Calculated properties

compound & symmetry & case & theory & remark & work function [eV] & experiment \\
\hline
BaCu2As2 & - & slab cut parallel to the (101) plane, about 8 Å thick (on the ordered crystal's own axes), with Bi for the outermost As & DFT (LDA) & - & 4.70 & - \\
Ru2PAs(010) & Pmc21, No. 26 & 13.0 Å film & vdW-DF-cx & - & 3.97 & - \\
FeCo4(001) & Immm, No. 71 & 18.9 Å film & vdW-DF-cx & - & 4.09 & - \\
B20 NiSi(001) & - & 8.9 Å film & DFT-PBE & - & 4.71 & NiSi (Pnma): work function = 4.82 eV \\
SiC & P3m1 & (11-20) surface, 6.2 Å film & DFT-PBE & doubtful & 4.79 & SiC (phase not stated): work function = 3.5 eV (effective Richardson value, thermionic emission) \\
MgZrRuIn(110) & P4mm, No. 99 & 4.6 Å film & DFT-PBEsol & - & 4.15 & - \\
Cu(111) & Fm-3m, No. 225 & 12.6 Å film & DFT-PBE & - & 4.77 & work function = 4.94 eV (fcc, (111) face, photoemission spectral width with He I) \\
NiCu & C2/m & (001) surface, 4.2 Å film & DFT (LDA) & - & 5.02 & - \\
Sr2CuO2I2 & I4/mmm, No. 139 & free-standing 2D crystal, 2 layers & PBE+D3(BJ) & - & 5.98 & - \\
graphite (C) & P63/mmc & sheet, 3 layers & DFT (LDA) & doubtful & 4.52 & C (graphene, P63/mmc): work function = 4.34 eV (monolayer, film) \\
PdTa2S2Se4 & - & free-standing 2D crystal & hybrid DFT (HSE06) & doubtful & 5.39 & - \\
Sr2CoH6(111) & Fm-3m, No. 225 & 8.6 Å film & DFT-PBEsol & - & 1.21 & - \\
L10 PtZn(110) & P4/mmm, No. 123 & 6.1 Å film & revPBE & - & 4.57 & - \\
2H-TaS2 & - & free-standing 2D crystal, 1 layer & PBE+D3(BJ) & - & 5.91 & TaS2 (P63/mmc): work function = 5.6 eV \\
LaNi2As2 & P4/nmm & (100) surface, 8.4 Å film & DFT-PBEsol & - & 4.04 & - \\
MoS2 & - & point defect Re(Mo) in a sheet, 1 in 12 & DFT (r2SCAN) & - & 4.27 & - \\